Simulation summary

zircon-type thorium germanate / r2SCAN / magnetic moment 0.00 μ_B/atom
HfN on nitride planes Al·Al·Al·Al·Al·Al·Al·Al·Al·Al·Al·Al·Al·Al on GaN at −1% strain, In in channel plane 4 / PBEsol (remark: planes in order from the GaN) / smallest buckling amplitude among the nitride planes 0.57 angstrom / 2DEG depth z_2DEG 7.44 angstrom / energy spacing of the quantised sub-bands 1.02 eV
cubic Rb2Sn2O3 (I2_13) / r2SCAN / magnetic moment 0.00 μ_B/atom
monoclinic Rb2Na3AlO4 (C2), start: r²SCAN / G₀W₀@r²SCAN / smallest direct quasiparticle gap from G0W0 on top of r2SCAN 5.36 eV / direct QP gap minus fundamental QP gap (G_0W_0 from r2SCAN) 0.00 eV
monoclinic Na3Mg2SbO6 (C2/m) / r²SCAN+rVV10 / mass density 4.27 g/cc / signed distance to the hull of all other phases (positive above) -40 meV per atom / atomisation energy per atom 4.54 eV per atom
hexagonal ordered W0.25Mo0.75Se2 (P6_3/mmc) / r²SCAN+rVV10 / volume 20.7 Å³ per atom
stack of Ir3Zn on ruthenium on iridium (111) at 50 °C under a strain of +2% / our DFT code (PBE) / d-band center -1.98 eV / lowest energy of exchange with the subsurface layer 0.03 eV / ΔE_ads(CO) -1.96 eV / metal–CO stretching wavenumber at the top site 493 cm⁻¹ / C–O stretch frequency of on-top CO 2020 cm⁻¹
monoclinic MgMoO4·H2O (C2/c) / DD-r²SCANH with spin-orbit coupling / energy by which the lowest direct gap exceeds the band gap with the DD-r2SCANH functional 0.01 eV
tetragonal ordered SrBr1.6Cl0.4 (P4/n) / r²SCAN+U, at the ground state's structure / Eu²⁺ 5d level depth below the CBM (est.) 1.25 eV
orthorhombic AcS (Cmcm) / r2SCAN / mass density 7.52 g/cc / signed distance to the hull of all other phases (positive above) 244 meV per atom / atomisation energy per atom 5.29 eV per atom / DOS at the Fermi level 0.44 per eV per atom
NiTiNbSe6 (R3m) / r²SCAN+rVV10 / mass density 5.86 g/cc / signed distance to the hull of all other phases (positive above) 37 meV per atom / atomisation energy per atom 4.50 eV per atom / DOS at the Fermi level 0.38 per eV per atom
β-TaON (P21/c) / HSE06 / theoretical minimum direct energy gap 3.37 eV; vs observed: smallest direct gap = 2.67 eV (powder, optical)
HoScCF2 (P3m1) / r2SCAN / area-weighted mean surface energy from the Wulff construction 0.52 J/m2 / fractional area of the dominant set of symmetry-equivalent faces on the Wulff polyhedron 64 % / flatness of the Wulff construction 3.75 / elongation of the equilibrium morphology 1 / equilibrium crystal shape (ECS) sphericity Ψ 0.65 / formation energy E_f of 5 nm NPs -2.606 eV per atom
orthorhombic BaLuSnS (Cmcm) / r2SCAN / E_f -1.51 eV per atom
Zr on nitride planes Al·Al·Al·Al·Al·Ga·Ga·Ga·Ga·Ga on GaN at +0.5% strain / our DFT code (LDA) (remark: planes in order from the GaN) / 2DEG sheet density 11.8 10¹²/cm² / barrier height (mean) 1.20 eV / smallest buckling amplitude among the nitride planes 0.54 angstrom / 2DEG depth z_2DEG 13.5 angstrom / energy spacing of the quantised sub-bands 0.298 eV
tetragonal ThIrSi3 (I4mm) / r²SCAN+rVV10 / E_f -0.86 eV per atom
monoclinic Si(BO3)Cl (Cc), orbitals: B Cl O Si / r²SCAN+rVV10 / theoretical difference between the minimum direct gap and the fundamental band gap of the freestanding monolayer 0.04 eV / depth of the highest occupied state below the vacuum level in an isolated layer 8.47 eV / vacuum potential step across an isolated monolayer 0.00 eV / theoretical bulk-to-monolayer band-gap widening 0.34 eV / areal magnetization of an isolated monolayer 0 μB per nm²
monoclinic hafnium tritelluride (P2_1/m) / r²SCAN+rVV10 / mass density 8.00 g/cc / signed distance to the hull of all other phases (positive above) 13 meV per atom / atomisation energy per atom 4.28 eV per atom / DOS at the Fermi level 0.30 per eV per atom
monoclinic NaAlGe3O8 (Cm) / r2SCAN / magnetic moment 0.00 μ_B/atom
H–Si(O)(O)–S–Si–OH surface dimer (ε = +2%) / PBE / ΔE(strain + steric) 0.58 eV per dimer / ionization potential 4.67 eV
monoclinic NeArAs4O6 (Cm), (010) surface plane / r²SCAN+rVV10 / semi-local DFT ionization potential (IP) 6.36 eV / electron affinity at the semilocal level 1.74 eV
2H-SiC layer (10 µm, 2e16 cm⁻³ doping) / Quantum ESPRESSO (PBE) / reverse breakdown voltage VBR 448 V / peak electric field at breakdown 1.78 MV/cm / field for an electron ionization rate of 10⁴ cm⁻¹ 1.75 MV/cm
fcc aluminum, (111) surface plane / PBE / specific surface energy 0.82 J/m2; vs observed: Al (Fm-3m): mean surface energy = 1.08 J/m² (polycrystal)
Al18Ga18N36 doped with calcium / VASP (PBE+U) / trap energy ET − EV 1.005 eV / energy barrier for hole capture 0.128 eV / decimal logarithm of the coefficient of hole capture -6.78 cm³/s / photoluminescence (PL) transition energy 2.79 eV
Pt/As/3-layer AlP/Si(110) stack / our DFT code (LDA) / electron barrier height 1.19 eV / log₁₀ D(E_midgap) 13.20 per eV and cm² / work of separation 1.01 J/m2
monoclinic SrAlSiN3 (Cc) / PBEsol, at the ground state's structure / estimated EC − E_5d(Ce³⁺) 1.34 eV
Th2Al (I4/mcm), (110) surface / PBE / specific surface energy 1.29 J/m2
orthorhombic RbNi3S3 (Fmmm) / PBE / volume 21.1 Å³ per atom
orthorhombic Ca3AlP3 (Pnma), P vacancy / the study of a defect in HSE06 (on r²SCAN's structures) / depth of the deepest anion vacancy level from the nearest band edge (HSE06) 0.49 eV
10 um 2H-Al3GaN4 with 2E15/cm3 doping / PBE electron-phonon scattering with PBE bands corrected to HSE06, in an energy-diffusion equation / drift velocity of electrons at the breakdown electric field 0.837 10⁷ cm/s
hole polaron in corundum In2O3 strained by −2% and +1.3% / VASP (tuned hybrid, single points) / EST 0.328 eV / hopping barrier 0.244 eV / optical ionization energy 1.57 eV
UPS (P4/nmm) / r2SCAN / elongation of the equilibrium morphology 1 / flatness of the Wulff construction 1.86 / area-weighted mean surface energy from the Wulff construction 0.68 J/m2 / formation energy E_f of 5 nm NPs -1.356 eV per atom